Simulation summary

| Compound | Symmetry | System | Functional | Remark | Highest Γ-point phonon frequency [1/cm] | lab value |
|---|---|---|---|---|---|---|
| cubic ordered InAs₀.₂₅P₀.₇₅ | No. 221 | uniaxial strain ∥ [110]: +2% | PET-OMat-S (machine-learned potential) | without LO-TO splitting | 221 | - |
| CsKLi2ZrTe4 | P2 | - | DFT-PBEsol | without LO-TO splitting | 361 | - |
| IrAlF6 | R-3 | - | DFT-HSE06 | without LO-TO splitting | 686 | - |
| rhombohedral LuGaO₃ | No. 155 | - | DFT-PBEsol | without LO-TO splitting | 624 | - |
| tetragonal NiAu₄Ag | No. 123 | applied [100]–[001] shear of +3% | DFT-PBEsol | without LO-TO splitting | 222 | - |
| AuCu3In2 | Amm2 | - | DFT-PBEsol | without LO-TO splitting | 198 | - |
| rhombohedral Mg₃N₂ | No. 167 | - | DFT-r2SCAN | without LO-TO splitting | 572 | - |
| orthorhombic TaAl | No. 63 | - | DFT-r2SCAN | without LO-TO splitting | 410 | - |
| tetragonal PtAu₂Zn₃ | No. 123 | - | DFT-HSE06 | without LO-TO splitting | 188 | - |
| trigonal GaAl₅SbAs₅ | No. 156 | ε_biax = -3% in the (0001) plane | DFT-HSE06 | without LO-TO splitting | 408 | - |
| orthorhombic ScVO₄ | No. 63 | - | DFT-PBEsol | without LO-TO splitting | 932 | ScVO4 (I41/a): highest zone-centre phonon = 826.1 cm⁻¹ (powder, Raman) |
| monoclinic VW₂ | No. 12 | - | DFT-PBEsol | without LO-TO splitting | 295 | - |
| CaSnAs2 | I-42d | - | DFT-HSE06 | without LO-TO splitting | 243 | - |
| hexagonal Pd₂Si | - | - | DFT-PBEsol | without LO-TO splitting | 368 | - |
| orthorhombic ScIrGa₂ | No. 63 | under 6 GPa pressure | DFT-r2SCAN | without LO-TO splitting | 251 | - |
| trigonal ordered K₀.₅Li₀.₅BeP | No. 164 | - | PET-MAD-S 1.6 (machine-learned potential) | without LO-TO splitting | 641 | - |
| triclinic InSb₂Te | No. 2 | - | DFT-PBEsol | without LO-TO splitting | 150 | - |
| FeCuN | P4/nmm | at 12 GPa | DFT-HSE06 | without LO-TO splitting | 591 | - |
| tetragonal VPd₂Zn | No. 123 | - | DFT-HSE06 | without LO-TO splitting | 271 | - |
| tetragonal LaPdZnGe₂ | No. 119 | ε_biax = -2% in the (110) plane | DFT-PBEsol | without LO-TO splitting | 254 | - |
| B2 PdLi | - | - | HSEsol | without LO-TO splitting | 379 | - |
| delta-Al3Ni2 | P-3m1 | -2% uniaxial strain along [11-20] | MACE-MPA-0 (machine-learned potential) | without LO-TO splitting | 365 | - |
| orthorhombic Cu₂HgSnS₂Se₂ | No. 42 | - | DFT-r2SCAN | without LO-TO splitting | 312 | - |
| YCuOSe | P4/nmm | - | DFT-r2SCAN | without LO-TO splitting | 529 | - |